Computed values

formula, space group, case, observed, method, remark, result
CuB2O4 (copper metaborate), #82, -, -, r2SCAN+U, -, magnetic moment 0.0 μB per atom
Sc4MoB4O3, P-3m1, -, -, DFT-r2SCAN, -, bulk modulus 213 GPa
Sn3AlMn2Si3, #107, -, -, DFT-r2SCAN, -, shear modulus 41 GPa; Young's modulus 105 GPa
Al2ZrS5, C2/c, -, -, r2SCAN+rVV10, -, density 3.13 g/cm³; energy above competing phases 75 meV/atom; cohesive energy 4.99 eV/atom
Hf3BC2, #63, -, -, DFT-r2SCAN, -, volume 13 Å³ per atom
A15 triniobium aluminide, #223, spin-paired calculation, "Nb3Al (Pm-3n): formation enthalpy -77 kJ/mol (powder, 298 K, Knudsen effusion vapour pressure)", DFT-r2SCAN, -, formation energy -0.2 eV per atom
Ga3CuO5, #11, -, -, DFT-r2SCAN, -, magnetic moment 0.0 μB per atom
Ca2Cu2Te3, P-1, -, -, DFT-r2SCAN, -, magnetic moment 0.0 μB per atom
Hf2Te5, #11, -, -, r2SCAN+rVV10, -, magnetic moment 0.0 μB per atom
Zn2CaF6, #162, -, -, DFT-r2SCAN, -, magnetic moment 0.0 μB per atom
MoMnGa8, Pm-3m, -, -, DFT-r2SCAN, -, magnetic moment 0.1 μB per atom
Ni2CaSrO4, #139, -, -, DFT-r2SCAN, the magnetic order is undecided, magnetic moment 0.2 μB per atom
VAg2LiO4, #31, -, -, DFT-r2SCAN, -, density 5.31 g/cm³; energy above competing phases 24 meV/atom; cohesive energy 4.59 eV/atom
orthorhombic tin selenide, #62, -, -, "vdW-DF3-opt2, under hydrostatic pressure", -, bulk modulus under hydrostatic pressure 31 GPa
La3O5, P63/mcm, -, -, DFT-r2SCAN, -, largest atomic moment 0.42 μB; magnetisation 0.00 T; lead of parallel spins over the best other order -18 meV per magnetic atom
Sc4Si, #2, -, -, DFT-r2SCAN, -, formation energy -0.3 eV per atom
Al2MgTe4, #82, -, -, r2SCAN+rVV10, -, shear modulus 17 GPa; Young's modulus 44 GPa
AlGe3N5, #4, -, -, DFT-r2SCAN, -, volume 12 Å³ per atom
LiO2, Pbca, -, -, DFT-r2SCAN, -, density 2.25 g/cm³; energy above competing phases 80 meV/atom; cohesive energy 3.35 eV/atom
Ga3In4Co3, #229, "double counting: fixed, bands: pbesol, kelvin: 600", -, PBEsol+DMFT at 600 K with a fixed double counting, -, "magnetic ions' share of the states at the poorer edge of the gap by DMFT, taken as 0 if there is no gap or a wide band sets it 0.00 %"
Rb3LiO8(112), #139, -, -, DFT-r2SCAN, -, ionization energy 4.2 eV
SnSc2Se5, #2, -, -, r2SCAN+rVV10, -, density 5.02 g/cm³; energy above competing phases 22 meV/atom; cohesive energy 4.55 eV/atom
Be4SiC3, #166, -, -, DFT-r2SCAN, -, formation energy 0.0 eV per atom
TiAl2InO6, #148, -, -, r2SCAN+U, -, magnetic moment 0.0 μB per atom